Calculated properties

Task: estimate the r²SCAN result for hexagonal intermetallic Th$_2$Co$_3$Au (P$\bar{6}$m2, #187).
Answer: cell volume per atom 20.1 Å3/atom

Q: What does GGA-PBEsol give for zinc-blende CuCl (F$\bar{4}$3m, #216)?
A: The speed of sound (longitudinal, polycrystalline) is 4.142 km s⁻¹, the v$_t$ (polycrystal) is 1.515 km s⁻¹ and the Θ$_D$ (elastic) is 193.4 K.
When CuCl (F-43m) is measured, the longitudinal speed of sound is 3.512 km/s (zincblende, Hill average from single-crystal stiffnesses, ultrasonic pulse), the transverse speed of sound is 1.456 km/s (zincblende, Hill average from single-crystal stiffnesses, ultrasonic pulse) and the Debye temperature is 240 K (sphalerite, 300 K).

Task: estimate the GLLB-SC result for hexagonal CdS.
Answer: theoretical E$_{gap}$ 2.32 eV
In experiments on CdS (P63mc), the band gap is 2.4 eV (bulk).

Task: estimate the GGA-PBE result for the (0001) surface of β-Ge3N4 (P63/m) (7.8 Å film).
Answer: EA 5.22 eV

Task: estimate the WC result for a (010)-oriented orthorhombic iron boride FeB$_4$ surface (Pnnm, #58) (t$_{film}$ = 5.3 Å) (remark: doubtful: it includes the strain energy of another functional's geometry).
Answer: surface energy σ 3.96 J m-2

Task: estimate the DFT-LDA result for a neutral vacant tin site ($\mathrm{Va_{Sn}}$) in rhombohedral tin scandium telluride SnSc$_2$Te$_4$ (R$\bar{3}$m, #166) (28-atom simulation cell, with respect to the elemental phases) (remark: doubtful: it includes the strain energy of another functional's geometry).
Answer: ΔE$_f$ 0.65 eV

Q: What does GGA-PBEsol give for a (110)-oriented cubic Ti surface (Fm$\bar{3}$m, #225) (t$_{film}$ = 5.7 Å)?
A: The work function φ is 3.41 eV.
Measurements on Ti (P63/mmc) find a work function of 4.33 eV.

Q: What does PET-OMat-S (machine-learned potential) give for hexagonal Pd$_6$Si$_2$Ge (P$\bar{6}$, #174)?
A: The Voigt–Reuss–Hill shear modulus is 48.91 GPa, the VRH Young's modulus is 133.6 GPa, the frequency of the highest optical mode at Γ in the computed cell is 346.9 cm⁻¹ and the alloy formation enthalpy from the P31m parent compounds Pd$_2$Ge and Pd$_2$Si is -13.54 meV atom⁻¹.

Task: estimate the SCAN result for HfMo2Se8W (Pmm2).
Answer: theoretical E$_{gap}$ 0.00 eV

Task: estimate the vdW-DF-C09 result for an isolated sheet of hexagonal hafnium telluride HfTe$_2$ (P6$_3$mc, #186) (1 monolayer).
Answer: work function φ 4.84 eV

Task: estimate the GFN1-xTB (tight binding) result for cubic copper silver iodide Cu$_3$AgI$_4$ (P$\bar{4}$3m, #215).
Answer: cell volume per atom 31.1 Å3/atom

Q: What does HSE06@PBE give for Cd3ZnSe4 (Amm2)?
A: The theoretical E$_{gap}$ is 1.43 eV.

Task: estimate the r²SCAN result for a neutral As vacancy (site 1 of 4) in Ga5PAs4 (Cm) (30-atom cell).
Answer: average outward relaxation of the first-neighbor shell around the defect -0.205 Å and maximum host-atom displacement Δr$_{max}$ 0.723 Å

Task: estimate the r2SCAN+rVV10 result for rhombohedral ordered SnS$_{1.5}$Te$_{0.25}$Se$_{0.25}$ (R3m, #160).
Answer: orientationally averaged effective hole mass (harmonic average) 0.807 m0

Q: What does DFT-LDA give for an isolated sheet of r-BN (2L)?
A: The m$_e$* is 0.50 m0.

Task: estimate the r2SCAN+D3(BJ) result for the (0001) surface of YbMg2Sb2 (P-3m1) (7.4 Å film) (remark: 4f levels left out).
Answer: VBM depth below vacuum 4.04 eV